First-principles data

Compound & Space group & System & Theory & Remark & Result & measured \\
\hline
Pb2GeF8 & C2/m & - & PET-MAD-S 1.6 (machine-learned potential) & - & ΔE$_f$ -2.67 eV atom⁻¹ & - \\
lanthanum indium bismuth selenide LaIn$_2$BiSe$_4$ & No. 10 & +2.4% (010) biaxial strain & SOGGA & - & V/N 29.4 A^3/atom & - \\
La4AgO7 & C2/m & - & PBEsol & - & V/N 15.3 A^3/atom & - \\
wurtzite-derived beta-CuGaO$_2$ & - & - & PBEsol & - & V/N 11.7 A^3/atom & volume 11.90 Å³/atom (293 K, diffraction) \\
ScGe3S6H3 & R3m & - & MACE-MPA-0 (machine-learned potential) & without LO-TO splitting & highest phonon wavenumber at q = 0 (without LO–TO splitting) 2474 1/cm & - \\
TaMnPd6 & P4/mmm & - & LDA & - & calculated band gap E$_g$ 0.00 eV & - \\
Hf$_4$ZrSe$_8$Te$_2$ & No. 156 & - & r²SCAN+rVV10 & - & ΔE$_f$ -1.44 eV atom⁻¹ & - \\
Ir-Rh-Pt-Al compound IrRhPt$_4$Al$_8$ & No. 10 & - & HSE06 & - & ΔE$_f$ -1.20 eV atom⁻¹ & - \\